Computed values

Within r2SCAN, Ta3W5 (Im-3m) is found to have a volumetric mass density of 18.37 g cm⁻³, a nearest-neighbor distance averaged over all atoms of 2.779 angstrom, an a-axis lattice constant of 6.418 angstrom and an average of the 8 shortest interatomic distances from the Ta site of 2.779 angstrom. gamma-GaSe (R3m) (+2% uniaxial strain along [1-100]) was studied in LDA, where its calculated band gap equals 0.56 eV. Experimentally, unstrained GaSe (R3m) has a band gap of 2.0 eV. Within PBEsol, Hg2Mg4SeTe5 (P3m1) is found to have a mean atomic volume of 32.7 A^3/atom. MoPt (Pmma) (+0.5% uniaxial strain along [001]) was studied in LAK, where its mean atomic volume equals 15.7 A^3/atom. Within PBEsol, Hf2PdPt (P4/mmm) is found to have a ΔEf of -0.80 eV atom⁻¹. N2OTi2 (I4/mmm) was studied in TASK, where its calculated Eg (direct) equals 1.656 eV. Within HSE06, Ba2LaTaO6 (I4/m) is found to have a mean atomic volume of 16.1 A^3/atom. ZrCo2Sb2 (I4/mmm) was studied in PBEsol, where its mean atomic volume equals 17.5 A^3/atom. Within PBEsol, NTi2Zr2 (P4/mmm) is found to have a DOS near EF (about ±0.4 eV) of 0.943 states/eV per atom and a maximum phonon frequency at Γ (simulation cell) of 532.5 cm⁻¹. cubic perovskite CsHgF3 (Pm-3m) (-2.4% biaxial strain in the (111) plane) was studied in GW (G0W0 from PBE), where its calculated Eg (direct) equals 4.810 eV. AsCa3F3 (P21/m) was studied in r²SCAN+D3(BJ)-ATM, where its calculated Eg (direct) equals 1.082 eV. Within HISS, NbVAu2 (P4/mmm) is found to have a mean atomic volume of 16.3 A^3/atom. Within HSE06, GdNSn (P4/nmm) (at p = 1 GPa) is found to have a calculated band gap of 0.00 eV. IrSiTa (F-43m) (under uniaxial strain of -3% in the [111] direction) was studied in PET-MAD-S 1.6 (machine-learned potential), where its energy difference ΔE with respect to the unstrained lattice equals 14.12 meV/atom and its applied uniaxial stress (σ > 0 for tension) equals -8.759 GPa. Within HSE12s, MoP2 (Cmc21) is found to have a DOS near EF (about ±0.2 eV) of 0.118 states/eV per atom. Cd2Pb2SSe3 (R3m) (using the Sn2Cd2SSe3 cell parameters) was studied in HSE06, where its calculated Eg (direct) equals 1.142 eV. Within GAM, W (P6/mmm) is found to have a DOS near EF (about ±0.2 eV) of 1.382 states/eV per atom and a ⟨vF⟩ of 3.085 10⁵ m/s. Within WC, LaY (P-3m1) (remark: doubtful) is found to have a DOS near EF (about ±0.2 eV) of 1.979 states/eV per atom and a ⟨vF⟩ of 1.933 10⁵ m/s. AgBa2NZn (P4/mmm) was studied in HSE06, where its DOS near EF (about ±0.2 eV) equals 0.574 states/eV per atom. MgZnSeS (P1) (+1.2% biaxial strain in the (001) plane) was studied in r2SCAN, where its longest center-to-vertex distance in the S coordination polyhedron equals 2.511 angstrom and its (001) out-of-plane strain equals -1.052 %. AlCNb (P4/nmm) was studied in PET-MAD-S 1.6 (machine-learned potential), where its softest optical mode frequency at q = 0 (negative if unstable) equals 148.2 cm⁻¹. Within PBEsol+DMFT, BLuPtRh2 (P4/mmm) is found to have a highest long-lived on-site d-electron moment in the paramagnetic (PM) phase of 0.000 μB and a max. instantaneous d moment of 1.193 μB. AlGa3Ge2O8 (P1) was studied in MACE-MPA-0 (machine-learned potential), where its transverse elastic wave velocity in the polycrystal equals 2.530 km/s and its elastic Debye temperature θD equals 338.2 K. Within r2SCAN, KYSe2 (P-3m1) is found to have a ΔEf of -2.03 eV atom⁻¹. Within MACE-MPA-0 (machine-learned potential), Au3PtSr2 (R-3m) is found to have a shear modulus (VRH average) of 20.51 GPa, a VRH Young's modulus of 55.63 GPa, a C11 of 83.42 GPa, a C12 of 49.50 GPa, a C13 of 50.46 GPa and a C33 of 119.5 GPa. Within PBEsol, Ta3RuN4 (P-3m1) is found to have a softest optical mode frequency at q = 0 (negative if unstable) of 94.83 cm⁻¹, a ρph(300 K) in the ab plane of 49.26 micro-ohm cm, a phonon contribution to the c-axis resistivity at 300 K of 271.8 micro-ohm cm, a dimensionless electron–phonon coupling λel-ph of 1.114 and an average distance an electron travels between collisions at 300 K of 2.585 nm. BaTiO3 (R-3) was studied in r2SCAN, where its volumetric mass density equals 5.383 g cm⁻³, its nearest-neighbor distance averaged over all atoms equals 2.048 angstrom, its a-axis lattice constant equals 5.434 angstrom, its cell parameter along the c axis equals 16.87 angstrom and its average of the 6 shortest interatomic distances from the Ti site equals 1.988 angstrom. Measurements on BaTiO3 (tetragonal, P4mm) find a density of 6.01 g/cm³ (single crystal). Ba2O6PbZr (Fm-3m) (under uniaxial strain of -1% in the [111] direction) was studied in PBEsol0, where its calculated Eg (direct) equals 4.644 eV. AlCCl4CuO (P-1) (under uniaxial strain of +1% in the [100] direction) was studied in r²SCAN+D3(BJ), where its energy difference ΔE with respect to the unstrained lattice equals 0.108 meV/atom and its applied uniaxial stress (σ > 0 for tension) equals 0.126 GPa. Within PET-OMat-S (machine-learned potential), wurtzite GeSi (+1.2% isotropic strain within the (0001) plane) is found to have a mean atomic volume of 22.4 A^3/atom. Pt3Ru (Cmmm) was studied in PET-MAD-S 1.6 (machine-learned potential), where its ΔEf equals 0.07 eV atom⁻¹. Within PBEsol, As2CdK4 (R-3m) (at p = 6 GPa) is found to have a mean atomic volume of 29.7 A^3/atom. In experiments on As2CdK4 (R-3m) at ambient pressure, the volume is 38.42 Å³/atom (diffraction).